DFT results

Formula & Symmetry & Case & Theory & Remark & Result & experimental value \\
\hline
CsCl-type RhMn & - & - & r2SCAN & without LO-TO splitting & highest-frequency Γ mode without LO–TO splitting 233 1/cm & - \\
HfAlSi & Fdd2 & - & SOGGA & - & heat of formation -0.42 eV/atom & - \\
La2GdAl3Te6 & P1 & - & r2SCAN & - & ν_VRH 0.229; longitudinal acoustic velocity (polycrystalline average) 3.956 km/s; polycrystalline transverse sound velocity 2.345 km/s; θD from the mean sound velocity 251.9 K & - \\
Ag2CdSiSSe3 & Cm & - & HSE12 & - & bulk modulus B 54 GPa & - \\
HfPt2S4Se2 & P-3m1 & - & rVV10 & - & bulk modulus B 45 GPa & - \\
PbGe2Te3 & Cm & +2% biaxial strain in the (001) plane, other dimensions held & PBEsol & doubtful & ⟨ε∞⟩ 36.10; directionally averaged long-wavelength refractive index 6.008 & - \\
In2GaNSb2 & P3m1 & - & PBEsol & - & theoretical VBM–CBM gap 0.00 eV & - \\
LaPdAs & P63/mmc & - & HSE06 & - & atomic volume 22.3 Å³/atom & - \\
Ca2AgInS4 & Cm & - & PBEsol & - & theoretical smallest direct gap 0.660 eV & - \\
InAl2B2As5 & R3m & - & r2SCAN & - & a-axis lattice constant 3.818 angstrom; lattice constant c 48.09 angstrom; crystal density 4.636 g/cm3; mean NN distance 2.262 angstrom & - \\
ScInN2 & I41/amd & - & r2SCAN & - & frequency of the lowest Γ-point optical mode (negative values denote imaginary frequencies) 146.1 1/cm; lattice thermal conductivity at room temperature, averaged over x, y and z 14.25 W m⁻¹ K⁻¹; lattice thermal conductivity perpendicular to the c axis at room temperature 14.54 W m⁻¹ K⁻¹; lattice thermal conductivity κL along c at room temperature 13.67 W m⁻¹ K⁻¹; average κL at room temperature (isotopically pure) 14.26 W m⁻¹ K⁻¹ & - \\
SrPbCdO2ICl & Cm & - & r2SCAN+rVV10 & - & atomic volume 23.7 Å³/atom & - \\
LaFeF6 & Fm-3m & - & PET-OMat-S (machine-learned potential) & without LO-TO splitting & highest-frequency Γ mode without LO–TO splitting 586 1/cm & - \\
Hf2PbC MAX phase & - & -0.75% biaxial strain in the (0001) plane & r2SCAN & - & a-axis lattice constant 3.345 angstrom; lattice constant c 14.66 angstrom; crystal density 13.47 g/cm3; mean NN distance 2.488 angstrom; shortest C–neighbor distance in the first coordination shell 2.274 angstrom; maximum first-shell C–neighbour separation r_max 2.274 angstrom & unstrained Hf2PbC (P63/mmc): a = 3.358 Å (powder) \\
Mg3SnO & Pm-3m & - & RPA@r2SCAN & - & heat of formation -1.20 eV/atom & - \\
Ba2V3O9 & P21 & +2.25% uniaxial strain along [001] & HSEsol & - & largest local spin magnetic moment μ_spin 0.772 μ_B & - \\